DFT results

Calculations on a neutral vacancy on the Te sublattice (site 1 of 4) in Hg3Zn5S4Te4 (space group Pm, #6) (32-atom cell) with HSE06 yield a calculated largest gap near EF of 0.503 eV and a calculated highest occupied to lowest unoccupied eigenvalue gap of 0.503 eV. With HSE06, we obtain for Pt substituting for V in scheelite-type LuVO4 (space group I41/a) (1 in 4) (remark: doubtful) a calculated largest gap near EF of 1.348 eV. In the lab, undoped LuVO4 (I41/amd) shows a band gap of 3.79 eV (normal-incidence reflectance maximum).